{"compound": "Ni3Ta2S8", "space_group": "Pbam, orthorhombic", "method": "DFT (r2SCAN)", "formation energy from the elements [eV atom⁻¹]": -0.87}
{"compound": "ordered CdSn0.5Si0.5As2", "space_group": "I-4, tetragonal", "method": "r2SCAN and r2SCAN+rVV10", "static dielectric constant": 15.3}
{"compound": "Cu2CdSiTeS3", "space_group": "Cm", "method": "r2SCAN + spin-orbit coupling", "remark": "The undoped crystal's own electrons and holes change the coefficient by 10 μV/K or more up to 10¹⁸ per cm³ at 900 K, and the second set's often at heavier doping and lower temperature too. Those values hang on the gap, and on giving electrons and holes the same relaxation time. r2SCAN usually makes a gap too narrow. HSE06 gives these bands a gap of 1.70 eV", "intrinsic thermopower along the most conductive direction at 600 K [μV/K]": -306, "intrinsic thermopower along the most conductive direction at 900 K [μV/K]": -246, "intrinsic Seebeck coefficient along the second most conductive axis at 600 K [μV/K]": -672, "intrinsic Seebeck coefficient along the second most conductive axis at 900 K [μV/K]": -470, "undoped Seebeck coefficient along the third-best conducting direction at 600 K [μV/K]": -709, "undoped Seebeck coefficient along the third-best conducting direction at 900 K [μV/K]": -448}
{"compound": "PdLaSb", "space_group": "P63/mmc, hexagonal", "system": "hole carriers", "method": "r2SCAN + spin-orbit coupling", "remark": "The undoped crystal's own electrons and holes change the coefficient by 10 μV/K or more up to 10²⁰ per cm³ at 300 K, up to 10²⁰ at 600 K and up to 10²⁰ at 900 K, and the second set's often at heavier doping and lower temperature too. Those values, of which some even have their sign reversed, hang on the overlap, and on giving electrons and holes the same relaxation time. HSE06 gives these bands no gap", "maximum power factor divided by relaxation time at room temperature [×10¹⁰ W/(m K² s)]": 1.9, "maximum power factor divided by relaxation time at 600 K [×10¹⁰ W/(m K² s)]": 5.9, "maximum power factor divided by relaxation time at 900 K [×10¹⁰ W/(m K² s)]": 9.9}
{"compound": "Nb2MgS4", "space_group": "Pnnm, orthorhombic", "method": "DFT (r2SCAN)", "Mg-projected mean phonon frequency [cm-1]": 241, "Nb-projected mean phonon frequency [cm-1]": 221, "S-projected mean phonon frequency [cm-1]": 299}
{"compound": "SnBiLaO6", "space_group": "P-31c, trigonal", "method": "hybrid DFT (HSE06)", "optical permittivity ε_opt": 3.89, "refractive index": 1.97, "n_max − n_min": 0.132, "sub-bandgap reflectance": 0.107, "electronic dipole polarizability [Å³ per formula unit]": 15.8}
{"compound": "Au2SrTe2", "space_group": "P-3m1, trigonal", "method": "r2SCAN+rVV10", "average phonon frequency [cm-1]": 88, "Debye temp. (from avg. phonon frequency) [K]": 168, "widest gap in the phonon density of states [cm-1]": 0, "zero-point energy [meV atom⁻¹]": 16.3, "c_V(298 K) [J/(g K)]": 0.166}
{"compound": "TiMnSr2O6", "space_group": "Fm-3m, cubic", "method": "r2SCAN+U", "one-dimensional rms displacement of Sr atoms at 298 K [Å]": 0.074, "one-dimensional rms displacement of Mn atoms at 298 K [Å]": 0.049, "one-dimensional rms displacement of Ti atoms at 298 K [Å]": 0.057, "one-dimensional rms displacement of O atoms at 298 K [Å]": 0.080}
{"compound": "LaTiO2N (LTON)", "space_group": "I212121, orthorhombic", "system": "hole carriers", "method": "HSE06 + spin-orbit coupling", "maximum power factor divided by relaxation time at room temperature [×10¹⁰ W/(m K² s)]": 15, "maximum power factor divided by relaxation time at 600 K [×10¹⁰ W/(m K² s)]": 29, "maximum power factor divided by relaxation time at 900 K [×10¹⁰ W/(m K² s)]": 42}
{"compound": "farringtonite Mg3(PO4)2", "space_group": "P21/c", "method": "DFT (r2SCAN)", "static dielectric constant": 5.2, "experiment": "static permittivity 5.9 (polycrystal, 96.51% dense, dielectric measurement at 1 MHz)"}
{"compound": "CaYAlO4 (calcium yttrium aluminate)", "space_group": "I4mm, tetragonal", "system": "hole carriers", "method": "r2SCAN + spin-orbit coupling", "maximum power factor divided by relaxation time at room temperature [×10¹⁰ W/(m K² s)]": 9.9, "maximum power factor divided by relaxation time at 600 K [×10¹⁰ W/(m K² s)]": 26, "maximum power factor divided by relaxation time at 900 K [×10¹⁰ W/(m K² s)]": 48}
{"compound": "AlCaSr2O4F", "space_group": "Fmmm, orthorhombic", "method": "hybrid DFT (HSE06)", "optical permittivity ε_opt": 3.10, "refractive index": 1.76, "n_max − n_min": 0.008, "sub-bandgap reflectance": 0.076, "electronic dipole polarizability [Å³ per formula unit]": 11.9}
{"compound": "cubic nickel diphosphide", "space_group": "Pa-3, cubic", "method": "DFT (r2SCAN)", "remark": "without LO-TO splitting", "top zone-centre optical mode [cm-1]": 497}
{"compound": "MnCsHP3O10", "space_group": "C2, monoclinic", "method": "r2SCAN+U", "closest H–O contact distance [Å]": 1.20, "closest P–O contact distance [Å]": 1.49, "closest Mn–O contact distance [Å]": 1.92, "closest Cs–O contact distance [Å]": 3.13}
{"compound": "Bi2O3", "space_group": "P-421c", "system": "at 300 K", "method": "DFT (r2SCAN)", "a-axis lattice thermal conductivity [W/mK]": 1.2, "lattice thermal conductivity along the b axis [W/mK]": 1.2, "lattice thermal conductivity along [001] [W/mK]": 1.3}
{"compound": "SiS", "space_group": "Cmc21", "system": "at 600 K", "method": "r2SCAN+rVV10", "median phonon group velocity (heat-carrying modes, κ_max direction) [km/s]": 3.8, "median phonon scattering time for heat-carrying modes in the direction of best heat conduction [ps]": 2.6}
{"compound": "Ta2BaF12", "space_group": "P1, triclinic", "method": "DFT (r2SCAN)", "frequency of the highest phonon mode [cm-1]": 720, "highest long-wavelength LO phonon frequency ω_LO [cm-1]": 720, "average phonon frequency [cm-1]": 282, "Debye temp. (from avg. phonon frequency) [K]": 542, "widest gap in the phonon density of states [cm-1]": 70, "zero-point energy [meV atom⁻¹]": 52.5}
{"compound": "rhombohedral Bi2Te3", "space_group": "R-3m", "system": "holes", "method": "HSE06 + spin-orbit coupling", "maximum power factor divided by relaxation time at room temperature [×10¹⁰ W/(m K² s)]": 14, "maximum power factor divided by relaxation time at 600 K [×10¹⁰ W/(m K² s)]": 29, "maximum power factor divided by relaxation time at 900 K [×10¹⁰ W/(m K² s)]": 70}
{"compound": "Lu2CCl2", "space_group": "R-3m", "system": "electrons", "method": "r2SCAN + spin-orbit coupling", "remark": "The undoped crystal's own electrons and holes change the coefficient by 10 μV/K or more up to 10¹⁸ per cm³ at 900 K, and the second set's often at heavier doping and lower temperature too. Those values hang on the gap, and on giving electrons and holes the same relaxation time. r2SCAN usually makes a gap too narrow. HSE06 gives these bands a gap of 1.68 eV", "maximum power factor divided by relaxation time at room temperature [×10¹⁰ W/(m K² s)]": 25, "maximum power factor divided by relaxation time at 600 K [×10¹⁰ W/(m K² s)]": 48, "maximum power factor divided by relaxation time at 900 K [×10¹⁰ W/(m K² s)]": 70}
{"compound": "ordered Sr0.625Ca0.375Te", "space_group": "R-3m, rhombohedral", "method": "r2SCAN+rVV10", "c_V(298 K) [J/(g K)]": 0.246}
{"compound": "AgReO4", "space_group": "I41/a", "system": "electrons", "method": "HSE06 + spin-orbit coupling", "maximum power factor divided by relaxation time at room temperature [×10¹⁰ W/(m K² s)]": 8.6, "maximum power factor divided by relaxation time at 600 K [×10¹⁰ W/(m K² s)]": 19, "maximum power factor divided by relaxation time at 900 K [×10¹⁰ W/(m K² s)]": 28}
{"compound": "VBa2N3", "space_group": "Cmce, orthorhombic", "method": "r2SCAN + spin-orbit coupling", "intrinsic Seebeck coefficient at 900 K with DOS scattering [μV/K]": -823}
{"compound": "ordered BeSnAs1.5P0.5", "space_group": "C2, monoclinic", "system": "electron carriers", "method": "HSE06 + spin-orbit coupling", "S at carrier concentration 1e+18 cm⁻³ and T = 900 K [μV/K]": -631, "S at carrier concentration 1e+19 cm⁻³ and T = 900 K [μV/K]": -435, "S at carrier concentration 1e+20 cm⁻³ and T = 900 K [μV/K]": -252, "S at carrier concentration 1e+21 cm⁻³ and T = 900 K [μV/K]": -133}
{"compound": "FeNa2F5", "space_group": "C2/c, monoclinic", "method": "r2SCAN+U", "√⟨u_a²⟩ of Na at 298 K [Å]": 0.125, "√⟨u_b²⟩ of Na at 298 K [Å]": 0.133, "root mean square atomic displacement (Na, ∥ c, 298 K) [Å]": 0.133, "√⟨u_a²⟩ of Fe at 298 K [Å]": 0.104, "√⟨u_b²⟩ of Fe at 298 K [Å]": 0.096, "root mean square atomic displacement (Fe, ∥ c, 298 K) [Å]": 0.094}
{"compound": "Al2SbAs", "space_group": "I-42d", "system": "holes", "method": "HSE06 + spin-orbit coupling", "S at carrier concentration 1e+18 cm⁻³ and T = 900 K [μV/K]": 645, "S at carrier concentration 1e+19 cm⁻³ and T = 900 K [μV/K]": 448, "S at carrier concentration 1e+20 cm⁻³ and T = 900 K [μV/K]": 259, "S at carrier concentration 1e+21 cm⁻³ and T = 900 K [μV/K]": 111}
{"compound": "Sr4FeRuO8", "space_group": "Cmmm", "system": "at 600 K", "method": "r2SCAN+U", "frequency ω at which the normalized cumulative κ_L of 100 nm grains reaches 50% [cm-1]": 74, "frequency ω at which the normalized cumulative κ_L of 100 nm grains reaches 90% [cm-1]": 347}
{"compound": "γ-tellurium(IV) oxide", "method": "DFT (r2SCAN)", "C44 [GPa]": 46.3, "C55 [GPa]": 42.2, "C66 [GPa]": 28.4}
{"compound": "Ho4Rh7Ge6", "space_group": "Im-3m", "method": "DFT (r2SCAN)", "phonon energy at 50% accumulation of the 77 K electrical resistivity [meV]": 13}
{"compound": "PbS (lead monosulfide)", "space_group": "Cmcm, orthorhombic", "system": "electron carriers", "method": "HSE06 + spin-orbit coupling", "maximum power factor divided by relaxation time at room temperature [×10¹⁰ W/(m K² s)]": 24, "maximum power factor divided by relaxation time at 600 K [×10¹⁰ W/(m K² s)]": 66, "maximum power factor divided by relaxation time at 900 K [×10¹⁰ W/(m K² s)]": 110}
{"compound": "Ca2BaP2", "space_group": "P-3m1, trigonal", "system": "hole carriers", "method": "r2SCAN + spin-orbit coupling", "S at carrier concentration 1e+18 cm⁻³ and T = 600 K [μV/K]": 822, "S at carrier concentration 1e+19 cm⁻³ and T = 600 K [μV/K]": 624, "S at carrier concentration 1e+20 cm⁻³ and T = 600 K [μV/K]": 426, "S at carrier concentration 1e+21 cm⁻³ and T = 600 K [μV/K]": 229}
{"compound": "Mg2AsN3", "space_group": "Cmc21", "method": "DFT (r2SCAN)", "effective LO phonon energy ħω_LO [meV]": 90}
{"compound": "orthorhombic trinickel bis(arsenate)", "method": "r2SCAN+U", "frequency of the highest phonon mode [cm-1]": 898, "highest long-wavelength LO phonon frequency ω_LO [cm-1]": 895, "average phonon frequency [cm-1]": 401, "Debye temp. (from avg. phonon frequency) [K]": 769, "widest gap in the phonon density of states [cm-1]": 112, "zero-point energy [meV atom⁻¹]": 74.5}